We ran optB88-vdW on HfNbSe4 [P-3m1] and found that its volume is 24.5 Å³/atom.
We ran LDA on trigonal Zr3Se2Te4 [P-3m1] (-0.75% biaxial strain in the (0001) plane) and found that its volume is 26.5 Å³/atom.
We ran r2SCAN on orthorhombic ScRh4Al3 [Pmmm] and found that its volume is 14.0 Å³/atom.
We ran r2SCAN on tetragonal Nb3Mn2Ag [P4/mmm] and found that its volume is 15.5 Å³/atom.
When Ti2PtAl3 [P63/mmc] (+3% biaxial strain in the (0001) plane) is calculated with EAM (force field), the volume is 16.9 Å³/atom.
When MnPt7 [I4/mmm] is calculated with MACE-MPA-0 (machine-learned potential), the volume is 15.4 Å³/atom.
We ran PBEsol on orthorhombic Cs3AuGe4 [Pmmn] and found that its volume is 35.1 Å³/atom. In experiments on Cs3AuGe4 (Pmmn), the volume is 35.69 Å³/atom (diffraction).
We ran HSE06+D3(BJ) on C2MgN2Se2 [P21/c] and found that its volume is 18.7 Å³/atom.